First-principles data

crystal; space group; system; functional; remark; result; experimental value
MnSn2 (manganese distannide); I4/mcm; +0.8% uniaxial strain parallel to [001]; SevenNet-l3i5 (machine-learned potential); -; "E_strain 0.429 meV per atom; uniaxial stress (tension positive) 0.832 GPa"; -
Ni3Cu7; C2/m; +3% biaxial strain in the (010) plane; GGA-PBEsol; -; "electronic DOS in a window of about ±0.2 eV centered on the Fermi energy 0.639 states/eV per atom; E_strain 8.360 meV per atom; direction-averaged in-plane stress σ_ip (positive for tension) 3.587 GPa"; -
CsCl-type strontium monoselenide; Pm-3m; -; LDA; -; CBM effective mass 0.37 m_e; -
U3RuRh2Sn3; P-6; +1.5% biaxial strain in the (0001) plane, other dimensions held; optB88-vdW; -; magnetization M 0.62 μB/atom; -
SSb4Sc5; Immm; -; GGA-PBEsol; -; cell volume per atom 23.0 A^3/atom; -
Mo3S2Se2Te2; Cm; at 3 GPa; r2SCAN+rVV10; doubtful; CBM effective mass 0.59 m_e; -
Li8Pb; I4/mmm; -; HSE; -; electronic DOS in a window of about ±0.2 eV centered on the Fermi energy 0.298 states/eV per atom; -
Cl4CsK2Tl; P2/m; under biaxial strain of +1.5% in the (010) plane; PBEsol0; -; calculated VBM–CBM gap 5.60 eV; -
CdLi2Se3SiTe; Cm; -; HSE; -; "calculated E_g^dir 2.509 eV; directional harmonic mean hole mass ⟨1/m_h*⟩⁻¹ 0.964 m_e"; -
SrS; Pm-3m; at 3 GPa; AM05; -; cell volume per atom 22.5 A^3/atom; SrS (Fm-3m) at ambient pressure: volume = 27.27 Å³/atom (diffraction)
Hf4GaS8; F-43m; -; SevenNet-0 (machine-learned potential); -; cell volume per atom 21.6 A^3/atom; -
C2H6N4Se2; P2_1/c; under biaxial strain of +0.5% in the (001) plane; HSE06+D3(BJ); -; cell volume per atom 11.2 A^3/atom; -
Mg3Pb4S3Se4; R3m; -; GGA-PBEsol; doubtful: the gap is so narrow that the bands may be inverted; directional harmonic mean hole mass ⟨1/m_h*⟩⁻¹ 0.234 m_e; -
Ir7Sb; Fm-3m; -; PET-OMat-S (machine-learned potential); without LO-TO splitting; top zone-centre optical mode 198 cm-1; -
Al2InPb2PtSr3; Amm2; -; PET-OMAD-S (machine-learned potential); -; formation energy per atom -0.53 eV/atom; -
Ti5Zr; Amm2; lattice parameters set to Ti5Nb values; r²SCAN; -; calculated VBM–CBM gap 0.00 eV; -